Experiment gives CaO (Fm-3m) a C44 of 81 GPa (NaCl type, single crystal, 298 K, adiabatic).
Q: What does r2SCAN+D3 give for CaO?
A: The elastic constant C33 is 244 GPa, the elastic constant C44 is 79.6 GPa and the elastic constant C66 is 79.6 GPa.

Task: estimate the optB86b-vdW result for cubic RhSb3 (Im-3).
Answer: elastic constant C33 181 GPa, elastic constant C44 46.3 GPa and elastic constant C66 46.3 GPa

Task: estimate the LAK result for alpha-Mg3Bi2 (P-3m1).
Answer: elastic constant C33 69.9 GPa, elastic constant C44 10.2 GPa and elastic constant C66 16.2 GPa

Task: estimate the SCAN result for cubic AuGa2 (Fm-3m).
Answer: elastic constant C33 123 GPa, elastic constant C44 30.5 GPa and elastic constant C66 30.5 GPa

Q: What does AM05 give for paraelectric SbSI (Pnma)?
A: The elastic constant C33 is 4.8 GPa, the elastic constant C44 is 5.8 GPa and the elastic constant C66 is 2.2 GPa.

Q: What does DFT (LDA) give for alpha-spodumene (LiAlSi2O6)?
A: The elastic constant C33 is 274 GPa, the elastic constant C44 is 97.7 GPa and the elastic constant C66 is 88.0 GPa.

Task: estimate the BLYP result for filled skutterudite PrFe4P12.
Answer: elastic constant C33 266 GPa, elastic constant C44 102 GPa and elastic constant C66 102 GPa

Q: What does r2SCAN+rVV10 give for L12 ScAl3?
A: The elastic constant C33 is 200 GPa, the elastic constant C44 is 82.7 GPa and the elastic constant C66 is 82.7 GPa.

Task: estimate the vdW-DF-cx result for rock-salt YbSe (Fm-3m).
Answer: elastic constant C33 160 GPa, elastic constant C44 29.9 GPa and elastic constant C66 29.9 GPa

Experimentally, GeO2 (P42/mnm) has a C33 of 599.4 GPa (rutile structure, 298 K), a C44 of 161.5 GPa (rutile structure, 298 K) and a C66 of 258.4 GPa (single crystal, ultrasonics).
Task: estimate the revPBE result for tetragonal GeO2.
Answer: elastic constant C33 487 GPa, elastic constant C44 124 GPa and elastic constant C66 212 GPa

Experimentally, Bi (R-3m) has a C33 of 38.1 GPa (301 K), a C44 of 11.2 GPa (trigonal, single crystal, 298 K, adiabatic) and a C66 of 19.4 GPa (single crystal, 301 K).
Q: What does rVV10 give for rhombohedral Bi (R-3m)?
A: The elastic constant C33 is 36.5 GPa, the elastic constant C44 is 12.1 GPa and the elastic constant C66 is 23.5 GPa.

In experiments on SrO (Fm-3m), the C44 is 59 GPa (cubic, single crystal, 300 K).
Q: What does PBE+D3 give for rock-salt SrO (Fm-3m)?
A: The elastic constant C33 is 178 GPa, the elastic constant C44 is 53.8 GPa and the elastic constant C66 is 53.8 GPa.